Calculated properties

Compound  Space group  Case  experimental value  Method  Remark  Result
Au2Cu2InSn  I4mm  (100) surface, 4.0 Å film  -  DFT-PBEsol  -  surface energy 1.01 J/m²
HgNa2O2  I4/mmm  (110) slab, slab thickness = 9.8 Å  -  DFT-PBEsol  -  electron affinity 3.05 eV
PtCo3Si4  R3  -  -  DFT-PBE  -  lattice constant a 6.413 Å; lattice constant c 7.959 Å; density 8.508 g/cm³; mean distance to the nearest neighbour 2.364 Å; mean distance from Pt to its 13 nearest neighbours 2.638 Å
TlBiS2  R-3m  neutral S vacancy, 28-atom cell  -  DFT-PBE  -  mean outward shift of the defect site's first shell of neighbours -0.037 Å; largest shift of a host atom 0.131 Å
ScTaO4 (scandium tantalate)  C2/c  (010) slab, slab thickness = 5.4 Å  -  DFT-PBE  -  ionization potential 6.40 eV
Bi2SbAsSeTe5  Pm  ultrathin sheet, layer number N = 1  -  PET-MAD-S 1.6+D3(BJ) (machine-learned potential)  -  cleavage energy 0.35 J/m²
B1 lead sulfide  -  (110) slab, slab thickness = 8.5 Å  bulk PbS (NaCl type, Fm-3m): band gap = 0.42 eV (300 K, direct)  DFT-HSE06  -  theoretical band gap 2.10 eV
WIrO5  Amm2  neutral missing O atom (next to 2 Ir and 1 W), simulation box of 28 atoms  -  DFT (LDA)  -  density of states within about 0.4 eV of the Fermi level 0.313 states/eV per atom
GaIn5Te2Se4  Cm  -  -  PET-OMat-S+D3(BJ) (machine-learned potential)  -  energy of formation -0.41 eV per atom
rock-salt LiCl  Fm-3m  (001) surface, 7.7 Å film  -  DFT-HSE06  -  ionization potential 8.01 eV
ZrHf3O8  Pmm2  neutral missing O atom (site 6 of 6), simulation box of 24 atoms  -  DFT-PBE  -  theoretical widest gap near the Fermi level 2.592 eV; theoretical gap between filled and empty levels 1.180 eV
TeSe5  C2  (100) slab, slab thickness = 21.0 Å  -  DFT-PBEsol  -  ionization potential 5.49 eV
AlBN2  P3m1  neutral N vacancy (next to 1 Al and 3 B), under -1% of biaxial strain in the (0001) plane, 36-atom cell  -  DFT-r2SCAN  -  theoretical gap between filled and empty levels 0.000 eV
SiGe  R3m  -  -  DFT-PBEsol  -  lattice constant a 3.919 Å; lattice constant c 47.96 Å
Al2AsP  Pmc21  (010) slab, slab thickness = 6.8 Å  -  HSE06@PBE  -  electron affinity 3.63 eV
HfPbBa2O6  Fm-3m  Sb substitutional on Pb, sublattice concentration 1/4  -  optB88-vdW  doubtful: it includes the strain energy of another functional's geometry  substitution energy -0.06 eV
BiSbSeTe2  C2/m  -  -  PET-MAD-S 1.6+D3(BJ) (machine-learned potential)  without LO-TO splitting  top optical phonon 173 cm⁻¹
LiAlC2O6  R-3  N substituting for O, 1 in 24  -  DFT-PBE  -  net spin moment of the cell 1 μB; largest spin moment on one atom 0.898 μB
ReNbSi  P31m  neutral missing Si atom (6-fold site), relative to the pure elements, supercell of 27 atoms  -  optB88-vdW  doubtful: it includes the strain energy of another functional's geometry  defect formation energy 1.04 eV
zinc-blende BP  F-43m  -  volume = 11.68 Å³/atom (diffraction)  GFN1-xTB (tight binding)  -  volume 12.0 Å³ per atom
zinc-blende cadmium oxide  -  (110) slab, slab thickness = 10.8 Å  -  PBE+SOC  -  electron affinity 4.91 eV
NaGeN  P63mc  (11-20) slab, slab thickness = 9.3 Å  -  DFT-PBE  -  mean distance to the nearest neighbour 2.092 Å; distance between the film's outermost nuclei 9.187 Å; shortest distance between two atoms 1.834 Å
TaAs (tantalum arsenide)  I41md  -  -  DFT-HSE06  doubtful: the gap is so narrow that the bands may be crossed or inverted  theoretical band gap 0.07 eV
HgZn3Te3Se  Cm  -  -  PET-MAD-S 1.6 (machine-learned potential)  -  transverse speed of sound in a polycrystal 1.841 km/s; elastic Debye temperature 200.1 K
Ru2YSi2  I4/mmm  Ce substitutional on Y, sublattice concentration 1/5  -  DFT-PBEsol  -  substitution energy 0.28 eV
MoPI  P63mc  sheet, 2 layers  -  r²SCAN+rVV10  -  mean distance to the nearest neighbour 2.560 Å; height between the outermost atoms 9.827 Å; mean spacing of the layers 6.376 Å
Hg2SeTe  P3m1  (11-20) slab, slab thickness = 4.4 Å  -  RPBE+D3(BJ)  -  ionization potential 5.07 eV
RuMoV2  Fm-3m  neutral Mo-on-Ru antisite, simulation box of 32 atoms  -  WC  -  density of states within about 0.4 eV of the Fermi level 0.598 states/eV per atom
NiCo2Fe  Cmmm  -  -  DFT-PBE  -  density of states within about 0.4 eV of the Fermi level 1.062 states/eV per atom; spin polarisation near the Fermi level -60.58 %; largest spin moment on one atom 2.561 μB
MnO (manganese(II) oxide)  R-3m  -  a = 4.45 Å (NaCl type, rhombohedrally distorted)  DFT-r2SCAN  -  lattice constant a 3.152 Å; lattice constant c 7.504 Å
Ti4Zr3N7  Immm  -  -  DFT-PBE  -  density of states within about 0.4 eV of the Fermi level 0.399 states/eV per atom
In2TeSe  P4/mmm  -  -  PW91  -  theoretical band gap 0.00 eV